DFT results

NiO [R-3m]
functional: r2SCAN+rVV10//rev-vdW-DF2
remark: open d shells are described poorly without a U; on a k-mesh that can miss the band edges
computed band gap: 2.5 eV
lab value: band gap = 4.0 eV (powder, O K-edge x-ray emission and absorption)

amorphous InGaZnO4 with 7.7 HF nm⁻² adsorbed on the clean surface, cell area 1.16 nm²
functional: r2SCAN+rVV10
remark: a rebuilt layer, which a real surface needn't reach; from a provisional projection; one patch of a glass that a learned potential made
mean ICOHP of the intact back bonds to O before the modification (surface Ga bonded to 2 F of the added atoms): -5.70 eV
mean ICOHP of the intact back bonds to O after the modification (surface Ga bonded to 2 F of the added atoms): -5.30 eV

wet-etch step in which aqueous H2O2 breaks the Y-O bond of the Y2O3 cluster model Y(OH)2(H2O)-OY(OH)2(H2O) while keeping its own O-O bond, 3 added explicit waters, c(etchant) = 1 mol/L, via initial addition of the new group to the metal
functional: ωB97M-V/SMD//B3LYP-D4
remark: this method missed its lab check; the metal has fewer neighbors than in many solids, so may react far more easily than its film; the metal may hold too few waters; ωB97M-V's barriers on metals are below measured ones; forms with a further bridge, which can be much lower, were left out
gas-phase electronic part of the Gibbs energy barrier at 25 °C: 51.2 kJ/mol
continuum solvation part of the Gibbs energy barrier at 25 °C: -10.4 kJ/mol
zero-point part of the Gibbs energy barrier at 25 °C: 6.4 kJ/mol
thermal enthalpy part of the Gibbs energy barrier at 25 °C: -4.3 kJ/mol
entropic (-TΔS) part of the Gibbs energy barrier at 25 °C: 8.8 kJ/mol

clean (111) surface of copper, inhibitor layer of 1,3-dimethylimidazol-2-ylidene (bound by IMe → C5H7N2* + ½ H2), 1.48 nm² slab cell, inhibitor loading 0.7 molecules/nm²
functional: r2SCAN+rVV10
fraction of the surface covered by the molecules' van der Waals spheres: 0.20
diameter of the widest opening: 9.6 Å
mean height of the molecules' top atoms above the surface: 5.3 Å

TaCl* → Ta* + Cl* on Al-terminated Al3Ta(110)
functional: harmonic transition-state theory on optB88-vdW//rev-vdW-DF2
remark: the same calculation in rev-vdW-DF2 missed its lab check on barriers
log10 of the forward rate constant in s⁻¹ (200 °C): 2.7
log10 of the forward rate constant in s⁻¹ (300 °C): 4.4
log10 of the forward rate constant in s⁻¹ (400 °C): 5.6
log10 of the backward rate constant in s⁻¹ (300 °C, per site at unit coverages): 11.3

indium gallium oxide (amorphous, 1 In per 1 Ga), O atom (bonded to 3 In and 1 Ga; 3.48 Å from the defect) at interstitial H (charge -1; as a hydroxyl; nearest metals Ga at 2.6 Å, In at 2.6 Å, In at 2.6 Å, In at 2.7 Å and In at 3.2 Å)
functional: r2SCAN meta-GGA
remark: not checked against measurements; a learned potential made the glass; it may ionize in a larger cell; metals trap two of the electrons, and in HSE06 such forms are almost never as stable as charge +1; without the cell's charged background, about 0.2 eV higher per unit of positive charge; with the core hole its sign may differ
initial-state O 1s binding-energy shift (relative to its element's mean in the defect-free film): -0.23 eV
initial-state O 1s binding-energy shift (relative to the same atom without the defect): -0.07 eV

WO(CH3)F3 adsorbate on W(110)
functional: RPBE//rev-vdW-DF2
remark: the same calculation in rev-vdW-DF2 missed its lab check; some starts fell apart, so it may be short-lived
formation energy (against W(s), CH4(g), HF(g), H2O(g) and H2(g)): -1.93 eV

(Al, F) co-doped rutile TiO2 with 1 Al replacing Ti and 1 F replacing O in 8 formula units, coherent (101) epitaxy on RuO2, most stable of the configurations tested, P1, ideal rutile setting, single-domain state at 0 K, strain held fixed
functional: r2SCAN+rVV10 with PBEsol's Born charges and ε∞
remark: this method missed its lab check; for one orientation of the dopants; undoped rutile TiO2 comes out much too soft
lowest principal static permittivity: 63.8
middle principal static permittivity: 86.5
highest principal static permittivity: 107

the gas-phase reaction CH3CH(CH3)NCCHNC(CH3)CH3 → CH3C(CH3)NCH + CH3CH(CH3)NC
functional: r2SCAN+rVV10//PBE0-D3(BJ)
remark: not checked against measurements
reaction enthalpy at 298 K: 197.8 kJ/mol

F at the Σ9 (114)[1-10] symmetric tilt boundary in body-centred cubic Mo, interstitial site, solute coverage 1.19 atoms/nm²
functional: r2SCAN meta-GGA
shortest F-Mo distance: 2.19 Å
Bader charge of the F solute: -0.82 e
expansion normal to the boundary, relative to the clean one: 0.09 Å

methyl-functionalized amorphous SiO2 (model of SiOCH) with 2.8 Si-CH3/nm² and 1.4 OH/nm², reaction O-H* + Hf(NMe2)4 → O-Hf(NMe2)3* + HNMe2 (Hf(NMe2)4 = tetrakis(dimethylamido)hafnium) at a full inhibitor layer of bis(dimethylamino)dimethylsilane (bound by SiMe2(NMe2)2 + H* → SiC4H12N* + C2H7N; 0.7 per nm²), 1.45 nm² slab cell, gas phase at 10 Pa
functional: transition-state theory on HSE06-D3(BJ)//r2SCAN+rVV10
remark: not checked against measurements; from a constrained structure, not a true saddle; one patch of a glass that a learned potential made; the slab may have a lower form; the top may be a constrained point on the way into the layer; with estimated vibrations
log10 of the net rate per site in s⁻¹, ignoring competing reactions (150 °C): -2.1
log10 of the net rate per site in s⁻¹, ignoring competing reactions (250 °C): -2.8
log10 of the net rate per site in s⁻¹, ignoring competing reactions (350 °C): -3.2

anosovite-type tantalum(V) nitride, point defect P_{Ta}, Wyckoff position 8f, coordinated by 6 N at 2.09 Å on average
functional: DD-RSH-CAM
remark: this charge state isn't settled
distance from the P atom to its nearest neighbour, N (charge +4): 1.61 Å
displacement of the P atom from the lattice site (charge +4): 0.73 Å
distance from the P atom to its nearest neighbour, N (charge +3): 1.61 Å
displacement of the P atom from the lattice site (charge +3): 0.63 Å
distance from the P atom to its nearest neighbour, N (charge 0): 1.65 Å
displacement of the P atom from the lattice site (charge 0): 0.29 Å

amorphous In-Hf oxide (In:Hf = 5:1)
functional: r2SCAN meta-GGA
remark: a learned potential made the glass; not checked against measurements; sensitive to soft modes
ionic part of the static dielectric constant: 14.0

gaseous V(NEtMe)4⁺, cation of: tetrakis(ethylmethylamido)vanadium
functional: ωB97M-V//ωB97X-D3(BJ)
ground-state spin multiplicity: 1

gas-phase reaction GeMe3(NEtMe) → GeMe3(NHMe) + C2H4
functional: PBE0-D3(BJ)
remark: not checked against measurements
activation enthalpy at 298 K (one step): 251.4 kJ/mol
activation entropy at 298 K and 1 bar (one step): -1 J/(mol K)

SiN(C(CH3)(NCH(CH3)2))(CH(CH3)2) on the silicon-terminated face of (111)-oriented CoSi2
functional: rev-vdW-DF2
net Bader charge on the adsorbate: 0.00 e
work function change on adsorption (one adsorbate per 1.49 nm²): -1.46 eV
highest harmonic wavenumber of the adsorbate: 3121 cm-1

alpha-alumina, F_{O}–v_{Al}, charge -1, spin 1/2, about C1 symmetry, nucleus: Al with 6 O at 1.82 to 2.01 Å, 1.87 Å from the atom with the most spin
functional: HSE06 hybrid DFT
remark: the isotropic part lacks core polarization
principal ²⁷Al hyperfine value (smallest in size): -17.2 MHz
principal ²⁷Al hyperfine value (middle in size): -21.0 MHz
principal ²⁷Al hyperfine value (largest in size): -21.2 MHz

N vacancy close to the Si(001)/Si2N2O interface, a-Si2N2O side, 3.2 Å from interface 2, site with 3 Si nearest neighbors
functional: HSE06 hybrid DFT
remark: one site in one model
net spin moment (charge state +1): 0.00 μB
shortest distance across the vacancy, Si-Si (charge state +1): 2.48 Å

B4 zinc oxide, point defect Pt_{Zn}, charge +1, spin 1/2, about Cs symmetry, nucleus: O with 4 Zn at 1.98 to 1.99 Å, 3.4 Å from the atom with the most spin
functional: r2SCAN on HSE06 geometries
quadrupole coupling eQVzz/h of ¹⁷O: 0.47 MHz
net spin on the atom (in its Voronoi cell): 0.019 electrons

Co at the (10-11)[1-210] symmetric tilt grain boundary in hcp Ru, on Ru sites, solute coverage 2.53 atoms/nm²
functional: LDA + Landauer transport
remark: the same calculation in r2SCAN missed its lab check on pure metals' clean boundaries; what a magnetic solute adds depends strongly on the functional; the functionals differ on the solute's moment; may not be converged; its magnetic state is unsure
specific resistance of one spin channel alone (spin up): 0.633 fΩ m²
specific resistance of one spin channel alone (spin down): 0.633 fΩ m²

amorphous In-Ga-Zn oxide (In:Ga:Zn = 1:1:2), O atom (bonded to 1 Ga and 2 Zn; 3.30 Å from the defect) at an O vacancy (charge 0; the missing O was bonded to 2 Ga and 1 Zn; nearest metals Ga at 1.5 Å, Ga at 1.8 Å, Ga at 3.2 Å, Zn at 3.3 Å and Zn at 3.4 Å)
functional: LAK on r2SCAN geometries
remark: such values missed their lab check; a learned potential made the glass; includes a lasting rearrangement of the glass
quadrupole coupling C_Q of ¹⁷O: 5.61 MHz

As substituting for N at the 180° domain wall on (21-30) in wurtzite AlN, stepped IDB* (a kink each 2½ cells), propagating through movement of those kinks, net defect charge 0, one defect in each 82 Å² of wall
functional: r2SCAN on r2SCAN+rVV10 geometries
remark: not checked against measurements
size of its energy difference between the two domains: 0.000 eV

gas-phase dissociative ionization e⁻ + iPr-amd → (CH3)2CHNCNCH(CH3)2 + CH3⁺ + 2 e⁻, parent molecule: the neutral radical of the N,N'-diisopropylacetamidinato ligand
functional: B2GP-PLYP-D3(BJ)//ωB97X-D3(BJ)
remark: not checked against measurements
thermochemical threshold energy at 0 K: 10.58 eV

gaseous TaHCl4, name: tetrachlorohydridotantalum
functional: ωB97X-D3(BJ)
largest Cl-Ta-H angle: 119 degrees